According to PBE, ordered AlSb0.2P0.6As0.2 in P1 has a cell volume per atom of 23.0 A^3/atom.

At the PET-OMat-S (machine-learned potential) level, Cs3HBr2 in P-6m2 shows a cell volume per atom of 45.4 A^3/atom.

According to PBEsol, L12 Ag3Mg has a cell volume per atom of 17.0 A^3/atom. As measured, it has a volume of 17.34 Å³/atom (diffraction).

According to SevenNet-l3i5+D3(BJ) (machine-learned potential), ordered Mg0.625Zn0.375S0.75Se0.125Te0.125 in Cm has a cell volume per atom of 22.8 A^3/atom.

At the PET-MAD-S 1.6 (machine-learned potential) level, CrB-type CaSi in Cmcm shows a cell volume per atom of 23.8 A^3/atom. As measured, it has a volume of 24.22 Å³/atom (diffraction).

At the SevenNet-0+D3(BJ) (machine-learned potential) level, Ga2AlTl3Se5Te in Cm shows a cell volume per atom of 28.4 A^3/atom.

According to PBE, CdScInSe4 in P222 has a cell volume per atom of 30.5 A^3/atom.

At the PBEsol level, rock-salt CsBr shows a cell volume per atom of 46.7 A^3/atom.

At the PBE level, wurtzite InSb in P63mc shows a cell volume per atom of 36.5 A^3/atom. In the lab, InSb (F-43m) shows a volume of 34.12 Å³/atom (diffraction).

At the LDA level, zinc-blende SnC in F-43m shows a cell volume per atom of 15.9 A^3/atom.

At the MACE-MPA-0 (machine-learned potential) level, InNaS2 in R-3m shows a cell volume per atom of 21.5 A^3/atom. Measurements on InNaS2 (R-3m) find a volume of 20.76 Å³/atom (diffraction).

At the PET-OMat-S (machine-learned potential) level, SnSb in I-4m2 shows a cell volume per atom of 29.2 A^3/atom. Experiment gives SnSb (Fm-3m) a volume of 28.79 Å³/atom (diffraction).

According to PBE, Mg3SnGe2Si2N8 in P1 has a cell volume per atom of 12.2 A^3/atom.

At the LDA level, Ti2PbBaO6 in I4mm shows a cell volume per atom of 12.2 A^3/atom.

At the r2SCAN level, SnInAg in P3m1 shows a cell volume per atom of 23.5 A^3/atom.

At the PBEsol level, Sn2GeSi5 in Cm shows a cell volume per atom of 23.5 A^3/atom.

According to optB88-vdW, brannerite-type CdV2O6 in C2/m has a cell volume per atom of 12.0 A^3/atom. Measurements on it find a volume of 12.01 Å³/atom (diffraction).

At the SevenNet-l3i5 (machine-learned potential) level, Sn2Ge2CSi7 in Cm shows a cell volume per atom of 21.0 A^3/atom.

According to r2SCAN, ordered PbS0.5Se0.5 in P4/nmm has a cell volume per atom of 28.1 A^3/atom.

At the r2SCAN level, K5BaSrSb3 in I-4m2 shows a cell volume per atom of 43.2 A^3/atom.

At the LDA level, In2AlGaSb4 in I-42m shows a cell volume per atom of 30.5 A^3/atom.

According to PET-MAD-S 1.6 (machine-learned potential), ZrCaTe3 in Pnma has a cell volume per atom of 31.2 A^3/atom.

At the PET-OMAD-S (machine-learned potential) level, γ-CuI in F-43m shows a cell volume per atom of 26.4 A^3/atom. Measurements on it find a volume of 27.74 Å³/atom (diffraction).

At the SevenNet-0 (machine-learned potential) level, γ-Ge3N4 in Fd-3m shows a cell volume per atom of 10.3 A^3/atom.